Calculated properties

Compound, Space group, Theory, Remark, Result, measured
LiHfNSe, #59, r²SCAN+rVV10, -, volume per atom 16.6 Å3/atom, -
Ba2TaO3N, #71, r²SCAN+rVV10, -, enthalpy of formation -2.78 eV/atom, -
Li3PS4 (lithium thiophosphate), #160, DFT (r2SCAN), without LO-TO splitting, maximum zone-center phonon frequency (no LO-TO splitting) 547 cm^-1, -
LiPt2Be, P-6m2, DFT (r2SCAN), -, enthalpy of formation -0.59 eV/atom, -
double perovskite strontium aluminum tantalate, -, DFT (r2SCAN), -, enthalpy of formation -3.37 eV/atom, -
TaAs2S2, R3m, r²SCAN+D3, -, total magnetic moment per atom 0.11 μB per atom, -
K5Sn2Bi2H3, #156, r²SCAN with spin-orbit coupling, -, valley splitting energy at the top of the valence band with the r2SCAN meta-GGA 0.000 meV, -
ThSe (thorium monoselenide), #194, DFT (r2SCAN), -, volume per atom 26.4 Å3/atom, ThSe (Fm-3m): volume 25.35 Å³/atom (diffraction)
Th2RuPdBi2, #115, r²SCAN+rVV10, -, "DOS effective mass of electrons m_de 0.12 m₀; electron effective mass in the lightest direction 0.13 m₀; m*_e along the heaviest axis 0.17 m₀; energy of the next band above the CBM at the same k-point, relative to the CBM 0.40 eV; hole density-of-states effective mass 0.99 m₀; hole effective mass in the lightest direction 0.50 m₀", -
SnO, Cmcm, r²SCAN+rVV10, -, volume per atom 21.4 Å3/atom, SnO (P4/nmm): volume 17.48 Å³/atom (diffraction)
ScNbH4, P4/mmm, DFT (r2SCAN), -, total magnetic moment per atom 0.00 μB per atom, -
KCuAl2Se4, #40, r²SCAN+rVV10, -, "DOS effective mass of electrons m_de 0.25 m₀; electron effective mass in the lightest direction 0.24 m₀; m*_e along the heaviest axis 0.29 m₀; energy of the next band above the CBM at the same k-point, relative to the CBM 0.46 eV; hole density-of-states effective mass 2.16 m₀; hole effective mass in the lightest direction 0.30 m₀", -